Calculated properties

TiO$_{2}$ (space group P4$_{2}$/mnm, No. 136), in the unit cell of HfO$_{2}$ | DFT-LDA | calculated bandgap energy 1.5 eV [expt.: unstrained TiO2 (rutile, P42/mnm): band gap 3.03 eV]
cubic ZrBaO$_{3}$, +1.6% uniaxial deformation along [111], cell otherwise fixed | DFT (PBEsol) | calculated bandgap energy 3.1 eV [expt.: unstrained ZrBaO3 (Pm-3m): band gap 5.02 eV (powder, diffuse reflectance)]
TiMo2C3 (space group P-6m2) | SevenNet-l3i5 (machine-learned potential) | K$_{0}$ 331 GPa
zinc-blende AlP (space group F$\bar{4}$3m, No. 216), under an applied pressure of 3 GPa | r²SCAN+D3(BJ) | relative permittivity ε$_{r}$ (electronic contribution, averaged over directions) 7.328 | static refractive index n(0) averaged over directions 2.707 | optical birefringence (extraordinary minus ordinary) 0.000 [expt.: AlP (F-43m) at ambient pressure: electronic permittivity 7.54, refractive index 2.97 (at the band gap energy)]
SnZrS$_{2}$Se$_{2}$, sheet | DFT (PBE) | lowest optical-branch frequency at the BZ center (negative for an imaginary mode) 19.04 1/cm
Au$_{2}$CuTeS$_{3}$I (space group Cm, No. 8) | PBE0 | calculated smallest direct gap 1.911 eV
Cd$_{2}$HgS$_{2}$Se (space group P3m1, No. 156), in the unit cell of HgZn$_{2}$S$_{2}$Se | PBE+D3(BJ) | calculated bandgap energy 0.4 eV
Cs2HgS2 (space group Pbam) | DFT (PBEsol) (remark: without LO-TO splitting) | top zone-centre optical mode 372 1/cm
zinc-blende GaAs, (110) in-plane biaxial strain of -1% | PBE+D3 | calculated bandgap energy 0.3 eV [expt.: unstrained GaAs (zincblende, F-43m): band gap 1.42 eV (300 K, modulated photoreflectance)]
tetragonal SiS$_{2}$ (space group I$\bar{4}$2d, No. 122), in the unit cell of GeS$_{2}$ | DFT (PBE) (remark: without LO-TO splitting) | top zone-centre optical mode 503 1/cm [expt.: unstrained SiS2 (bulk chain structure of edge-sharing tetrahedra, Ibam): highest zone-centre phonon 630 cm⁻¹ (Raman)]
As$_{2}$S$_{3}$, sheet | DFT (PBE) | ionization energy 5.6 eV
Ni$_{3}$Fe$_{2}$Mn (space group P4/mmm, No. 123) | DFT-LDA | calculated bandgap energy 0.0 eV
ordered TiS$_{0.5}$SeTe$_{0.5}$ (space group P3m1, No. 156) | rVV10 | K$_{0}$ 37 GPa
NiSi (space group Fm$\bar{3}$m, No. 225) | DFT-LDA | D(E) averaged from about 0.2 eV below to about 0.2 eV above E$_{F}$ 0.613 states/eV per atom | mean magnitude of the group velocity on the Fermi surface 7.711 10⁵ m/s
MAX-phase InZr$_{2}$N | MACE-MPA-0 (machine-learned potential) | mean atomic volume 18 Å³/atom
AgZnSi (space group P-6m2) | DFT (PBE) | mean atomic volume 17 Å³/atom
NbVC$_{2}$ (space group P$\bar{6}$m2, No. 187) | revPBE | enthalpy of formation -0.4 eV atom⁻¹
InGaNAs (space group P3m1) | r2SCAN meta-GGA | enthalpy of formation 0.1 eV atom⁻¹
LiFePO4 (space group Pnma), -2% biaxial strain in the (001) plane | DFT (PBEsol) (remark: not the ground state) | lattice parameter a 10.03 Å | length of lattice vector b 5.845 Å | unit-cell edge length c 4.745 Å | theoretical density 3.768 g/cc | mean nearest-neighbor separation 1.687 Å | minimum distance from P to its nearest neighbors 1.531 Å [expt.: LiFePO4 (Pnma): a = 10.336, b = 6.007, c = 4.695 Å (powder X-ray diffraction, on the paper's own axes); unstrained LiFePO4 (olivine, Pnma): density 3.6 g/cm³ (theoretical (X-ray) density)]
MoK$_{2}$Cl$_{6}$ (space group Fm$\bar{3}$m, No. 225), (111) in-plane biaxial strain of +2.25% | DFT (PBE) | D(E) averaged from about 0.2 eV below to about 0.2 eV above E$_{F}$ 0.577 states/eV per atom | spin polarisation of the electronic states near the Fermi level 100 % | maximum local spin moment 1.695 Bohr magnetons
Ruddlesden-Popper SnBa$_{2}$O$_{4}$ (space group I4/mmm, No. 139), (110) in-plane biaxial strain of -3% | rigid-ion Morse (force field) | mean atomic volume 16 Å³/atom [expt.: unstrained SnBa2O4 (I4/mmm): volume 16.17 Å³/atom (diffraction)]
SbB$_{5}$N$_{6}$ (space group P3m1, No. 156) | DFT (PBE) | D(E) averaged from about 0.4 eV below to about 0.4 eV above E$_{F}$ 0.137 states/eV per atom
HgCu$_{3}$C (space group Pm$\bar{3}$m, No. 221), +2.4% equibiaxial strain in (001), other strain components zero | r2SCAN meta-GGA | D(E) averaged from about 0.2 eV below to about 0.2 eV above E$_{F}$ 0.309 states/eV per atom
Li$_{6}$CS (space group P$\bar{6}$m2, No. 187) | DFT (PBE) (remark: without LO-TO splitting) | top zone-centre optical mode 531 1/cm